Calculated properties

crystal; symmetry; case; experiment; functional; result
smithsonite (ZnCO3); R-3c, rhombohedral; -; bulk modulus = 124 GPa; optB86b-vdW, Reuss's bound, as under hydrostatic pressure; bulk elastic modulus 122 GPa
orthorhombic CsPbBr3; Pnma; on the r2SCAN+rVV10 structure; -; r2SCAN0; calculated Eg (direct) 3.53 eV
C14 ZrAl2; P6_3/mmc, hexagonal; -; a = 5.282, c = 8.748 Å (Zn2Mg type); optB86b-vdW; "cell length a 5.275 Å; lattice constant c 8.734 Å"
TlBiS2; R-3m, rhombohedral; -; -; r2SCAN+D3; formation energy -0.51 eV per atom
chrysoberyl (BeAl2O4); -; -; -; vdW-DF3-opt2; "C33 500 GPa; C44 140 GPa; C66 140 GPa"
NaTl-type LiIn; -; -; volume = 19.53 Å³/atom (diffraction); r²SCAN; volume per atom 19.9 A^3/atom
CdI2-type MgI2; P-3m1; -; volume = 34.18 Å³/atom (150 K, diffraction); PBE+D3; volume per atom 33.5 A^3/atom
UO2; Fm-3m; -; a = 5.47 Å (cubic); revPBE+D3; cell length a 5.390 Å